Computed values

Calculations on Mo3WO12 (Cm) (at 4 GPa) with r²SCAN yield a length of lattice vector a of 10.63 Å, a lattice constant b of 10.62 Å, a c-axis lattice parameter of 3.885 Å, a density of 5.030 g/cm3, a mean nearest-neighbour (NN) spacing of 1.754 Å and a minimum distance from Mo to its nearest neighbors of 1.723 Å.
With r²SCAN+D3(BJ), we obtain for monoclinic AlInS3 (C2/m) a length of lattice vector a of 12.75 Å, a lattice constant b of 3.685 Å, a c-axis lattice parameter of 9.881 Å, a density of 3.415 g/cm3, a mean nearest-neighbour (NN) spacing of 2.309 Å and an interaxial angle β in the conventional cell of 94.18 °.
With r²SCAN, we obtain for tetragonal CuTiHf (P4/nmm) a length of lattice vector a of 3.068 Å, a c-axis lattice parameter of 10.72 Å, a density of 9.536 g/cm3 and a mean nearest-neighbour (NN) spacing of 2.722 Å.
Calculations on H (I4/mmm) (at 3 GPa) with HSE06+D3 yield a length of lattice vector a of 2.741 Å and a density of 0.241 g/cm3. In experiments on H2 (hexagonal, P63/mmc) at ambient pressure, the density is 0.089 g/cm³.
With HSE, we obtain for InGa2AlSb2As2 (Cm) (-2% uniaxial strain along [001]) a length of lattice vector a of 14.10 Å, a lattice constant b of 4.292 Å, a c-axis lattice parameter of 7.244 Å, a density of 5.191 g/cm3, a mean nearest-neighbour (NN) spacing of 2.525 Å and a minimum distance from Al to its nearest neighbors of 2.468 Å.
Calculations on rhombohedral titanium(IV) telluride (TiTe2) (R-3m) with r²SCAN+D3(BJ) yield a length of lattice vector a of 3.755 Å, a c-axis lattice parameter of 20.63 Å, a density of 5.995 g/cm3 and a mean nearest-neighbour (NN) spacing of 2.763 Å. In the lab, TiTe2 (hexagonal, P-3m1) shows a density of 6.34 g/cm³.
Calculations on trigonal carborundum (SiC) (P3m1) (+1.5% (11-20) biaxial strain) with HSE yield a length of lattice vector a of 3.105 Å, a c-axis lattice parameter of 12.76 Å, a density of 3.156 g/cm3, a mean nearest-neighbour (NN) spacing of 1.891 Å, a minimum distance from C to its nearest neighbors of 1.890 Å and a largest C–ligand distance in the first coordination shell of 1.915 Å. Experimentally, unstrained SiC (6H, P63mc) has a density of 3.21 g/cm³ (calculated from cell, X-ray).
Calculations on θ-manganese mononitride (I4/mmm) (+1.5% [110] uniaxial strain) with r²SCAN yield a length of lattice vector a of 2.990 Å, a c-axis lattice parameter of 4.135 Å, a density of 6.196 g/cm3, a mean nearest-neighbour (NN) spacing of 2.068 Å, a minimum distance from N to its nearest neighbors of 2.068 Å and a largest N–ligand distance in the first coordination shell of 2.136 Å. When unstrained MnN (I4/mmm) is measured, a = 2.994, c = 4.175 Å (synchrotron powder X-ray diffraction).
With r²SCAN, we obtain for monoclinic AuV2 (C2/m) (-1.6% [001] uniaxial strain) a length of lattice vector a of 9.388 Å, a lattice constant b of 3.199 Å, a c-axis lattice parameter of 6.097 Å, a density of 11.36 g/cm3, a mean nearest-neighbour (NN) spacing of 2.552 Å and a minimum distance from Au to its nearest neighbors of 2.720 Å.
With r²SCAN, we obtain for trigonal Al2NiPd3La2 (P3m1) a length of lattice vector a of 4.354 Å, a c-axis lattice parameter of 9.892 Å, a density of 7.255 g/cm3 and a mean nearest-neighbour (NN) spacing of 2.667 Å.
With HSE, we obtain for rhombohedral Au3KRb2As2 (R-3m) (2 GPa) a length of lattice vector a of 6.204 Å, a c-axis lattice parameter of 20.38 Å, a density of 6.972 g/cm3, a mean nearest-neighbour (NN) spacing of 2.862 Å and a mean bond length between the As site and its 3 nearest neighbours of 2.496 Å.
With r²SCAN, we obtain for orthorhombic Zn3HgSeTe3 (Amm2) a length of lattice vector a of 4.329 Å, a lattice constant b of 8.668 Å, a c-axis lattice parameter of 12.25 Å, a density of 6.202 g/cm3 and a mean nearest-neighbour (NN) spacing of 2.609 Å.
Calculations on WPd2Ag (P4/mmm) (+1.5% biaxial strain in the (001) plane) with r²SCAN yield a length of lattice vector a of 2.839 Å, a c-axis lattice parameter of 7.819 Å, a density of 13.29 g/cm3, a mean nearest-neighbour (NN) spacing of 2.757 Å, a minimum distance from Ag to its nearest neighbors of 2.839 Å and a largest Ag–ligand distance in the first coordination shell of 2.876 Å.
Calculations on tetragonal perovskite potassium niobium oxide (-3% [001] uniaxial strain) with HSE yield a length of lattice vector a of 3.975 Å, a c-axis lattice parameter of 4.020 Å, a density of 4.705 g/cm3 and a largest O–ligand distance in the first coordination shell of 1.993 Å. Experiment gives unstrained KNbO3 (Amm2) a density of 4.64 g/cm³ (298 K). Experiment gives unstrained KNbO3 (tetragonal perovskite, P4mm) a = 3.997 Å.
Calculations on PbCdSnS3 (P3m1) (+1.5% biaxial strain in the (0001) plane) with HSE yield a length of lattice vector a of 4.133 Å, a c-axis lattice parameter of 9.777 Å, a density of 6.138 g/cm3, a mean nearest-neighbour (NN) spacing of 2.853 Å, a minimum distance from S to its nearest neighbors of 2.767 Å and a largest S–ligand distance in the first coordination shell of 2.997 Å.
With r²SCAN, we obtain for SnGe6C (P3m1) (+2.25% uniaxial strain along [0001]) a length of lattice vector a of 3.890 Å, a c-axis lattice parameter of 13.32 Å, a density of 5.389 g/cm3, a mean nearest-neighbour (NN) spacing of 2.338 Å, a minimum distance from C to its nearest neighbors of 2.042 Å and a largest C–ligand distance in the first coordination shell of 2.042 Å.